Simulation summary

When Cs$_{2}$CuP (space group Cmcm) is calculated with HSE06, the computed band gap is 1.58 eV.
When SrCu$_{2}$O$_{2}$ (space group I4$_{1}$/amd) is calculated with B3LYP, the computed band gap is 3.74 eV. When it is measured, the band gap is 3.2 eV (p-type).
We ran r²SCAN on Sc3RuBr4 (space group Pnma) and found that its computed band gap is 0.00 eV.
When KFeAs$_{2}$O$_{7}$ (space group P2$_{1}$/c) is calculated with r²SCAN+U, the computed band gap is 3.01 eV.
When BiCu$_{23}$GaAs$_{6}$PS$_{32}$ (space group Cm) is calculated with r²SCANh, the computed band gap is 0.54 eV.
When SrPbSeIF (space group P4/nmm) is calculated with optB86b-vdW, the computed band gap is 1.00 eV.
We ran HSE06 on ReI3 (space group C2/m) and found that its computed band gap is 1.12 eV.
We ran r²SCAN on ZnHfTiO$_{5}$ (space group Pmma) and found that its computed band gap is 2.86 eV.
When K$_{2}$Li$_{2}$Zn$_{3}$S$_{5}$ (space group I$\bar{4}$) is calculated with HSE06, the computed band gap is 3.71 eV.
We ran HSE06 on RbAlTe2 (space group C2/c) and found that its computed band gap is 2.86 eV.
We ran HSE06 on CuTaO$_{3}$ (space group C2/m) and found that its computed band gap is 2.88 eV. In the lab, CuTaO3 (R-3c) shows a band gap of 2.23 eV (powder, diffuse reflectance).
When GeSbO$_{3}$(AsO$_{4}$) (space group P2$_{1}$) is calculated with G0W0 with spin-orbit coupling, the computed band gap is 5.23 eV.
When SrAs$_{2}$Te (space group Cmcm) is calculated with HSE06, the computed band gap is 1.03 eV.
We ran r²SCAN0 on ordered Cs$_{0.9375}$Na$_{0.0625}$CaIBr$_{2}$ (space group Fmm2) and found that its computed band gap is 6.44 eV.
When Sr$_{16}$Zr$_{7}$PoO$_{32}$ (space group P$\bar{1}$) is calculated with r²SCAN0, the computed band gap is 4.40 eV.
When GeW$_{2}$AsSe$_{4}$ (space group P$\bar{6}$) is calculated with HSE06, the computed band gap is 1.34 eV.
When ordered Cs$_{0.5}$Rb$_{0.5}$BaHfTaO$_{6}$ (space group Cmcm) is calculated with HSE06, the computed band gap is 2.66 eV.
When YCu$_{3}$I$_{6}$ (space group P$\bar{3}$1c) is calculated with HSE06, the computed band gap is 3.24 eV.
We ran HSE06 on Lu$_{3}$BiS$_{6}$ (space group P2$_{1}$/m) and found that its computed band gap is 2.27 eV.
When Ni$_{6}$V$_{2}$O$_{9}$ (space group P$\bar{1}$) is calculated with HSE06, the computed band gap is 2.97 eV.
When Cs$_{2}$S (space group R$\bar{3}$m) is calculated with r²SCAN+rVV10, the computed band gap is 1.41 eV.
We ran DD-r²SCANH with spin-orbit coupling on Ga$_{2}$O$_{3}$ (space group R$\bar{3}$m) and found that its computed band gap is 5.57 eV. In the lab, Ga2O3 (phase not stated) shows a band gap of 4.6 eV (probably optical gap).
When K$_{2}$LiVSe$_{4}$ (space group Fddd) is calculated with HSE06, the computed band gap is 2.02 eV.
We ran HSE06 on CdSe$_{2}$ (space group Pnnm) and found that its computed band gap is 0.84 eV.
When LaRhO$_{3}$ (space group R$\bar{3}$c) (without spin polarization) is calculated with HSE06, the computed band gap is 2.25 eV. In experiments on LaRhO3 (Pnma), the band gap is 1.6 eV.
When BaWS$_{4}$ (space group Pnma) is calculated with HSE06, the computed band gap is 2.18 eV.
We ran HSE06 on K$_{2}$AgSbO$_{4}$ (space group P4/mmm) and found that its computed band gap is 1.44 eV.
When KXe$_{34}$Cl (space group P$\bar{6}$m2) is calculated with HSE06, the computed band gap is 2.21 eV.
We ran HSE06 on Co2Ni5Ga4Sb4 (space group R-3m) and found that its computed band gap is 0.00 eV.
We ran r²SCANh on PdSb$_{32}$O$_{47}$ (space group P1) and found that its computed band gap is 2.42 eV.
We ran DD-r²SCANH with spin-orbit coupling on K$_{4}$Li$_{3}$Tl$_{2}$Ga$_{3}$F$_{18}$ (space group P$\bar{3}$m1) and found that its computed band gap is 8.56 eV.
We ran HSE06 on CsNO$_{2}$ (space group P3$_{1}$21) and found that its computed band gap is 4.29 eV.